formula	space group	case	functional	result	measured
WFe2Zn	P4/mmm	-	WC	density of states within about 0.2 eV of the Fermi level 0.948 states/eV per atom; mean Fermi velocity 3.055 10⁵ m/s; spin polarisation near the Fermi level -45.25 %; largest spin moment on one atom 1.349 μB	-
GdTaO4	P2/c	-	GGA-PBEsol	lattice constant a 5.149 Å; lattice constant b 5.474 Å; lattice constant c 5.331 Å; density 8.956 g/cm³; mean distance to the nearest neighbour 1.981 Å; β of the conventional cell 96.95 °	a = 5.17 Å (on the paper's own axes)
carbon dioxide	Pbcn, No. 60	-	HISS	calculated band gap 9.3 eV	-
Al₂SSe	R3m, No. 160	-	PET-OMat-S+D3(BJ) (machine-learned potential)	volume 23 Å³/atom	-
AgAlMoPt	F4̄3m, No. 216	-	LAK	volume 17 Å³/atom	-
Ir₂Ta₃Ti₃	R32, No. 155	-	PBEsol+DMFT	largest lasting moment of a d shell in the paramagnet 0.085 μB; largest instantaneous moment of a d shell 1.600 μB; mass enhancement of the quasiparticles 1.069	-
Li2MgY3S6	C2/m	+0.75% shear strain between [001] and [010]	r²SCAN	density of states within about 0.4 eV of the Fermi level 0.228 states/eV per atom; energy relative to the unstrained cell 0.131 meV/atom; shear stress 0.279 GPa	-
GeNi₆Si	P4/mmm, No. 123	-1% uniaxial strain along [100]	GGA-PBEsol	volume 11 Å³/atom	-